formula & symmetry & case & expt. & method & remark & result \\
\hline
monoclinic Co$_2$PdNi$_6$ & No. 12 & Pd$_{\mathrm{Ni}}$ (q = 0) (next to 3 Co and 9 Ni), vs. pure elements, 36 atoms/cell & - & MACE-MPA-0 (machine-learned potential) & - & E$_f$ 0.2 eV \\
cubic Co$_7$Cu & No. 225 & Vac$_{\mathrm{Cu}}$ (q = 0), 32-atom supercell & - & r2SCAN meta-GGA & - & mean outward displacement of first-shell atoms from the defect site -0.045 Å; max. displacement of host atoms 0.045 Å \\
hexagonal BaPdP (11-20) surface & No. 187 & 10.4 Å slab & - & optPBE-vdW & doubtful: it includes the strain energy of another functional's geometry & E$_{surf}$ 0.9 J/m2 \\
hexagonal LaPd$_3$In$_2$ & No. 194 & La$_{\mathrm{i}}$ (q = 0), 36-atom supercell & - & r2SCAN meta-GGA & - & electronic density of states near the Fermi level (within about 0.4 eV) 0.481 states/eV per atom \\
cubic TiTaW$_2$ (110) surface & No. 216 & 6.7 Å slab & - & HSE06 hybrid DFT & - & electronic density of states near the Fermi level (within about 0.2 eV) 0.995 states/eV per atom \\
monoclinic Ga$_2$Al$_5$N$_7$ (001) surface & No. 12 & 12.8 Å slab & - & DFT (PBEsol) & - & E$_{surf}$ 1.7 J/m2 \\
Ba2MgS2I2 & I4/mmm & (100) surface, 12.4 Å film & - & WC & doubtful: it includes the strain energy of another functional's geometry & E$_{surf}$ 0.5 J/m2 \\
trigonal ordered Cs$_{1.5}$Rb$_{1.5}$Bi (11-20) surface & No. 156 & 12.9 Å slab & - & r2SCAN meta-GGA & - & E$_{surf}$ 0.2 J/m2 \\
tetragonal Zr$_2$AuAg & No. 123 & C$_{\mathrm{i}}$ (q = 0), vs. pure elements, 32 atoms/cell & - & r2SCAN+SOC & - & E$_f$ -0.6 eV \\
Ga7P6As & R3 & - & - & r2SCAN meta-GGA & - & unit-cell parameter a 10.25 Å; unit-cell edge length c 9.493 Å \\
orthorhombic Mn$_3$Fe$_4$Co$_2$Ni (110) surface & No. 47 & 8.0 Å slab & - & MEAM (force field) & - & E$_{surf}$ 1.8 J/m2 \\
hexagonal ZrCuAl (10-10) surface & No. 189 & 17.0 Å slab & - & r2SCAN meta-GGA & - & work function 3.6 eV \\
monoclinic CdZn$_4$S$_2$Te$_3$ (010) surface & No. 8 & 8.3 Å slab & - & r2SCAN+D3(BJ)-ATM & - & conduction band minimum below the vacuum level 3.4 eV \\
rock-salt NpTe & - & - & a = 6.198 Å (300 K) & DFT (PBEsol) & - & unit-cell parameter a 6.102 Å; ρ 10.66 g cm⁻³; average nearest-neighbour interatomic distance 3.051 Å; shortest interatomic distance 3.051 Å \\
cubic CsB$_3$H$_3$ & No. 225 & - & - & HSE06 hybrid DFT & - & calculated largest eigenvalue gap in the neighborhood of the Fermi level 5.162 eV; calculated E$_{LUMO}$ − E$_{HOMO}$ 5.162 eV \\
orthorhombic Cs$_3$H$_2$F (001) surface & No. 71 & 6.5 Å slab & - & DFT-LDA & - & ionization potential (IP) 3.0 eV \\
triclinic MgHgZn$_2$Te$_2$Se$_2$ & No. 1 & - & - & DFT (PBEsol) & - & formation energy per atom -0.5 eV atom⁻¹ \\
InMnF3 & Ama2 & (100) surface, 8.1 Å film & - & HSE06 hybrid DFT & not the ground state & ionization potential (IP) 5.8 eV \\
rhombohedral SrLaAsS (11-20) surface & No. 160 & 8.6 Å slab & - & SCAN & - & calculated direct gap E$_g$,dir 1.338 eV \\
rhombohedral Ga$_2$B$_5$P$_6$Sb & No. 160 & Vac$_{\mathrm{P}}$ (q = 0) (site 6 of 6), vs. pure elements, 42 atoms/cell & - & PET-OMAD-S (machine-learned potential) & - & E$_f$ 1.0 eV \\
tetragonal Ti$_2$Ge & No. 129 & Vac$_{\mathrm{Ti}}$ (q = 0) (8-fold site), 24-atom supercell & - & r2SCAN meta-GGA & - & electronic density of states near the Fermi level (within about 0.4 eV) 0.852 states/eV per atom \\
La3Zn2Ga & Cmmm & (100) surface, 10.5 Å film & - & r2SCAN meta-GGA & - & work function 2.9 eV \\
BaMnAs2O8 & C2/m & - & - & r2SCAN+rVV10 & not the ground state & volume 14 Å3/atom \\
rhombohedral CuZn$_2$GaSe$_4$ & No. 160 & Vac$_{\mathrm{Zn}}$ (q = 0) (site 2 of 2), 32-atom supercell & - & r2SCAN+D4 & doubtful: the average over energy may be far from the value at the Fermi level itself, and can even change the other way & electronic density of states near the Fermi level (within about 0.4 eV) 0.146 states/eV per atom \\